First-principles data

| formula | symmetry | functional | result | observed |
|---|---|---|---|---|
| Mg3Sb2 | P-3m1 | r2SCAN+D4 | unit-cell edge length a 4.551 Å; unit cell dimension c 7.211 Å | a = 4.568, c = 7.229 Å (α) |
| A15 V3Ge | Pm-3n, #223 | vdW-DF3-opt2 | unit-cell edge length a 4.725 Å | a = 4.783 Å (Cr3Si type) |
| MgCr2O4 | Fd-3m | r2SCAN+rVV10 | unit-cell edge length a 8.313 Å | a = 8.335 Å (cubic spinel, 300 K, synchrotron X-ray powder diffraction) |
| colquiriite LiCAF | - | DFT-PBE | unit-cell edge length a 5.077 Å; unit cell dimension c 9.756 Å | a = 4.996, c = 9.636 Å (LiCaAlF6 type) |
| AlTi4N3 | P63/mmc | r2SCAN-L | unit-cell edge length a 2.981 Å; unit cell dimension c 23.384 Å | a = 2.99, c = 23.38 Å (hexagonal, 298 K) |
| BaEu2ZnO5 | Pnma | r2SCAN+D4 | unit-cell edge length a 12.496 Å; unit cell dimension b 5.765 Å; unit cell dimension c 7.178 Å | a = 12.536, b = 5.791, c = 7.179 Å (diffraction, on the paper's own axes) |
| BaLa2In2Se7 | Pbam | LAK | unit-cell edge length a 12.454 Å; unit cell dimension b 13.320 Å; unit cell dimension c 4.270 Å | - |
| Nb2C | Pnma | B3LYP | unit-cell edge length a 11.040 Å; unit cell dimension b 3.101 Å; unit cell dimension c 5.000 Å | - |
| orthorhombic strontium zirconate | Pnma, #62 | DFT-r2SCAN | unit-cell edge length a 5.839 Å; unit cell dimension b 8.209 Å; unit cell dimension c 5.794 Å | a = 5.821, b = 8.208, c = 5.801 Å (orthorhombic perovskite, Pnma setting, powder XRD, on the paper's own axes) |
| rock-salt titanium carbide | Fm-3m, #225 | MS2 | unit-cell edge length a 4.321 Å | a = 4.32 Å |
| zabuyelite (lithium carbonate) | C2/c, #15 | SCAN | unit-cell edge length a 8.310 Å; unit cell dimension b 4.963 Å; unit cell dimension c 6.101 Å; lattice parameter β 114.42 degrees | a = 8.345, b = 4.975, c = 6.16 Å (4 K, neutron powder diffraction, on the paper's own axes) |
| Sm2O3 (samarium oxide) | C2/m, #12 | r2SCAN+D4 | unit-cell edge length a 14.183 Å; unit cell dimension b 3.609 Å; unit cell dimension c 8.837 Å; lattice parameter β 99.83 degrees | a = 14.16, b = 3.621, c = 8.84 Å (powder X-ray diffraction, on the paper's own axes) |
| rock-salt SrSe | Fm-3m | DFT-PBEsol | unit-cell edge length a 6.198 Å | a = 6.23 Å (cF8) |
| Ni4B3 | Pnma | HSEsol | unit-cell edge length a 11.741 Å; unit cell dimension b 2.947 Å; unit cell dimension c 6.446 Å | a = 11.954, b = 2.982, c = 6.568 Å (diffraction, on the paper's own axes) |
| AgBiP2S6 | P-1, #2 | vdW-DF3-opt2 | unit-cell edge length a 6.399 Å; unit cell dimension b 7.150 Å; unit cell dimension c 9.555 Å; unit cell angle ∠(b, c) 92.02 degrees; lattice parameter β 91.60 degrees; unit cell angle ∠(a, b) 95.29 degrees | a = 6.383, b = 7.144, c = 9.537 Å (single crystal, 298 K, single-crystal X-ray diffraction, on the paper's own axes) |
| SnNb2O6 | C2/c | optB86b-vdW | unit-cell edge length a 17.167 Å; unit cell dimension b 4.899 Å; unit cell dimension c 5.584 Å; lattice parameter β 91.11 degrees | SnNb2O6 (C2/c): a = 17.12 Å (film, 20 nm, X-ray diffraction, on the paper's own axes) |
| Rb2In2(Te4O10)(TeO3)2 | P-1, #2 | PBE+D3 | unit-cell edge length a 5.803 Å; unit cell dimension b 7.613 Å; unit cell dimension c 11.168 Å; unit cell angle ∠(b, c) 79.69 degrees; lattice parameter β 89.45 degrees; unit cell angle ∠(a, b) 69.88 degrees | - |
| Ba2SmInSe5 | Cmc21, #36 | SCAN | unit-cell edge length a 4.313 Å; unit cell dimension b 19.075 Å; unit cell dimension c 13.412 Å | a = 4.287, b = 18.805, c = 13.25 Å (153 K, diffraction, on the paper's own axes) |
| beta-HfB2O5 | - | DFT (LDA) | unit-cell edge length a 4.338 Å; unit cell dimension b 6.840 Å; unit cell dimension c 8.888 Å; lattice parameter β 90.76 degrees | a = 4.384, b = 6.905, c = 8.973 Å (X-ray diffraction, on the paper's own axes) |
| SiI4 (silicon tetraiodide) | Pa-3, #205 | DFT-r2SCAN | unit-cell edge length a 12.291 Å | a = 11.99 Å (cubic, X-ray diffraction) |
| Ba2In2Se5 | Pbca | revTPSS | unit-cell edge length a 12.310 Å; unit cell dimension b 13.711 Å; unit cell dimension c 13.209 Å | a = 12.225, b = 13.657, c = 13.182 Å (diffraction, on the paper's own axes) |
| hcp hafnium | - | revPBE | unit-cell edge length a 3.225 Å; unit cell dimension c 5.101 Å | a = 3.195, c = 5.051 Å |
| Ca2CuO3 (dicalcium cuprate) | Immm, #71 | rev-vdW-DF2 | unit-cell edge length a 3.243 Å; unit cell dimension b 3.802 Å; unit cell dimension c 12.110 Å | a = 3.259, b = 3.779, c = 12.239 Å (diffraction, on the paper's own axes) |
| PdCrO2 delafossite | - | AM05 | unit-cell edge length a 2.857 Å; unit cell dimension c 18.246 Å | a = 2.923, c = 18.093 Å (delafossite, 300 K, hexagonal setting, synchrotron X-ray powder diffraction) |